AgAuCu2In8 (space group I4/mmm, #139) | MS-PBEl | density of states within about 0.4 eV of the Fermi level: 0.346 states/eV per atom
Mn2CoPt (space group P4/mmm, #123) | OFR2 (remark: doubtful) | mean Fermi velocity: 3.810 10⁵ m/s
CsPo (space group Pbam), +3% biaxial strain in the (001) plane | DD-r2SCANH | calculated band gap: 1.59 eV
Sr2HgSn (space group P4/mmm), P4/mmm order with 67% unlike pairs | r2SCAN | density of states within about 0.4 eV of the Fermi level: 0.365 states/eV per atom | energy relative to the Fm-3m order: 62.14 meV/atom
Ca2RuCoSn4 (space group Amm2) | r2SCAN | density of states within about 0.2 eV of the Fermi level: 0.493 states/eV per atom
Nb3CN2 (space group Immm) | r2SCAN | lattice constant a: 3.127 Å | lattice constant b: 4.409 Å | lattice constant c: 9.559 Å | density: 8.033 g/cm³ | mean distance to the nearest neighbour: 2.173 Å | shortest distance from N to its first shell of neighbours: 2.214 Å
MgSnP2O8 (space group C2/m) | r2SCAN-L (remark: doubtful) | hole mass (harmonic mean over directions): 2.120 m_e
Cr2ZrTi2CO4 (space group Imm2) | MS-PBEl (remark: doubtful) | density of states within about 0.2 eV of the Fermi level: 0.439 states/eV per atom | spin polarisation near the Fermi level: 2.08 % | largest spin moment on one atom: 2.950 μB
YbPd2Pt (space group P4/mmm, #123) | SevenNet-0 (machine-learned potential) | bulk modulus: 128 GPa
XeF2 (space group I4/mmm) | r2SCAN+D3(BJ) | mean electron mass: 1.42 electron masses
MgZn2Cl6 (space group C2/m, #12), -2.25% biaxial strain in the (001) plane, other dimensions held | r2SCAN+rVV10 | mean distance to the nearest neighbour: 2.444 Å | shortest distance from Zn to its first shell of neighbours: 2.438 Å | longest distance from Zn to its first shell of neighbours: 2.450 Å
CaPdS2O (space group Cmcm, #63) | r2SCAN | volume: 17.5 Å³ per atom
Cd3SnZnSe5 (space group R3m) | HSE06 (remark: doubtful: it includes the strain energy of another functional's geometry) | energy of formation: -0.53 eV per atom
rorisite (CaFCl) (space group P4/nmm, #129) | r2SCAN (remark: without LO-TO splitting) | top optical phonon: 349 cm⁻¹
Rb2MgMnF6 (space group P4/mmm, #123), +1.5% biaxial strain in the (001) plane | HSE06+BSE (remark: not the ground state) | binding energy of the lowest direct exciton: 2.042 eV | refractive index at 589 nm with excitons: 1.468
RuCuCo2Al4 (space group I4/mmm, #139) | PBEsol | elastic constant C33: 236.7 GPa | elastic constant C44: 131.1 GPa | Poisson's ratio (Hill average): 0.264 | longitudinal speed of sound in a polycrystal: 6.936 km/s | transverse speed of sound in a polycrystal: 3.929 km/s | elastic Debye temperature: 565.9 K
CuTi2Sb3 (space group P-4m2), +1.8% shear strain between [100] and [001] | PET-OMAD-S (machine-learned potential) | energy relative to the unstrained cell: 0.990 meV/atom | shear stress: 0.885 GPa
Ti4MoSi3 (space group Cmmm) | PET-OMAD-S (machine-learned potential) (remark: without LO-TO splitting) | top optical phonon: 371 cm⁻¹
double perovskite Sr2CoWO6 (space group I4/m, #87) | PBEsol | net moment: 0.30 μB per atom
Ca2ZrO4 (space group I4/mmm, #139) | HSE06+BSE | refractive index at 589 nm with excitons: 2.121
PrRhNiPbSb (space group P4/nmm, #129) | PBEsol | density of states within about 0.2 eV of the Fermi level: 2.206 states/eV per atom | spin polarisation near the Fermi level: 70.99 % | largest spin moment on one atom: 2.019 μB
In5Ga3N8 (space group C222, #21) | r2SCAN | onset of strong absorption (10 per μm): 3.235 eV | reflectance at 589 nm: 26.00 % | refractive index at 589 nm: 3.070 | extinction coefficient at 589 nm: 0.174 | refractive index at 193 nm: 2.169 | extinction coefficient at 193 nm: 2.614
Co2WSi3 (space group P-4m2, #115), +1.6% biaxial strain in the (001) plane | r2SCANh | calculated band gap: 0.90 eV
CS14 (space group R-3m) | HSE06+D3 | lowest optical phonon at the zone centre (negative if imaginary): 27.22 cm⁻¹
ReO3 (space group P6/mmm, #191) | HSE06 (remark: without LO-TO splitting) | top optical phonon: 910 cm⁻¹
lime (CaO) | HSE06 | calculated smallest direct gap: 5.734 eV | hole mass (harmonic mean over directions): 0.846 m_e [observed: smallest direct gap = 7.08 eV (assigned to Γ though others put the least direct gap at X, at an unstated temperature)]
Mg3TiRh4 (space group P4/mmm, #123) | HSE06 | calculated band gap: 0.00 eV
PdIn (space group Pm-3m), +2.4% biaxial strain in the (110) plane | r2SCAN (remark: doubtful: two programs disagree under PBEsol) | refractive index at 193 nm: 1.491
Pb4CdS4Te (space group I4/m, #87), +1% uniaxial strain along [100], other dimensions held | MS1 | calculated band gap: 0.80 eV
stannite Cu2ZnGeS4 (space group I-42m), +1% uniaxial strain along [001] | HSE06 | lattice constant a: 5.275 Å | lattice constant c: 10.82 Å | density: 4.341 g/cm³ | mean distance to the nearest neighbour: 2.271 Å | shortest distance from Cu to its first shell of neighbours: 2.309 Å | longest distance from Cu to its first shell of neighbours: 2.309 Å [observed: unstrained Cu2ZnGeS4 (stannite, I-42m): a = 5.342, c = 10.513 Å (300 K), density = 4.354 g/cm³ (300 K, X-ray)]
CsNa2P (space group Fm-3m, #225) | GW (G0W0 from HSE06) | calculated smallest direct gap: 2.265 eV
Pt2NiCuAl6 (space group P3m1, #156) | PBEsol | volume: 15.0 Å³ per atom